Calculations on InNi₂Sn (No. 123) with hybrid DFT (HSE06) yield a V/N of 15.2 A^3/atom.
With GAM, we obtain for SrCa2Te3 (P-3m1) a V/N of 36.2 A^3/atom.
With PET-OMAD-S (machine-learned potential), we obtain for CaAs₂O₆ (No. 162) a V/N of 11.7 A^3/atom.
Calculations on AgBi₃O₆ (No. 10) with DFT-PBEsol yield a V/N of 15.1 A^3/atom.
With r²SCAN+SOC, we obtain for TaNbMo₂C₃ (No. 160) a V/N of 11.8 A^3/atom.
Calculations on LaCrO3 (R-3c) with DFT-PBEsol (remark: not the ground state) yield a V/N of 11.5 A^3/atom. Experimentally, it has a volume of 11.79 Å³/atom (diffraction).
With hybrid DFT (HSE06), we obtain for MgCaTe2 (P4/mmm) a V/N of 29.5 A^3/atom.
With PET-OMAD-S (machine-learned potential), we obtain for BaSr₂CaSe₄ (No. 65) (biaxially strained by -1.5% in the (010) plane) a V/N of 29.1 A^3/atom.